r2SCAN meta-GGA gives rhombohedral LiCO3 [R-3c] a calculated density of 2.330 g/cc, an average nearest-neighbour interatomic distance of 1.443 Å, a unit cell dimension a of 4.591 Å, a c lattice constant of 15.69 Å and a ⟨dNN⟩ (Li site, 6-fold coordination) of 2.124 Å.

PET-MAD-S 1.6 (machine-learned potential) gives trigonal Cs2LaAgI6 [P-3m1] an enthalpy of formation of -1.66 eV/atom.

HSE06 hybrid DFT predicts that LuNi3Cu2 [P6/mmm] has a near-Fermi-level density of states (DOS, window half-width ≈ 0.4 eV) of 0.446 states/eV per atom and a maximum zone-centre vibrational frequency of the computational cell of 329.9 cm-1.

DFT-LDA gives RhIn2 [Fm-3m] a volume per atom of 20.1 Å^3/atom.

DFT (PBEsol) gives Al3NPAs [Imm2] an enthalpy of formation of -0.58 eV/atom.

PET-OMat-S (machine-learned potential) predicts that tetragonal Si3Ge2Sn [I-4m2] (+1.2% [001] uniaxial strain) has a volume per atom of 23.8 Å^3/atom.

DFT (PBEsol) gives tetragonal lead(II) titanate [P4mm] ((100)-plane biaxial strain: +3%) (remark: without LO-TO splitting) a maximum zone-center phonon frequency (no LO-TO splitting) of 716 cm-1. Measurements on unstrained PbTiO3 (tetragonal perovskite, P4mm) find a highest zone-centre phonon of 626.8 cm⁻¹ (ceramic, 300 K, unpolarised Raman).

DFT (PBEsol) predicts that PtAlSi [P4/nmm] (on the lattice of PtGaSi) has a bulk resistivity × MFP, c direction of 15.46 10⁻¹⁶ Ω m².

HSE06 hybrid DFT predicts that monoclinic InGaAs2 [Cm] has a calculated lowest direct band-gap energy E_dir of 0.640 eV. In experiments on Ga0.5In0.5As (alloy, F-43m), the band gap is 0.72 eV (polycrystal, 300 K, direct, n = 5e16 to 2.5e18 cm-3, photoconductivity).

r²SCAN+D3(BJ) predicts that monoclinic ScBrI2 [P21/m] (remark: without LO-TO splitting) has a maximum zone-center phonon frequency (no LO-TO splitting) of 255 cm-1.

r2SCAN meta-GGA predicts that TiTaNb4N6 [P-6m2] has a ρ(300 K) of 33.8 uOhm cm.

GW (G₀W₀@HSE06) gives RbBiS2 [R3m] a calculated lowest direct band-gap energy E_dir of 2.738 eV.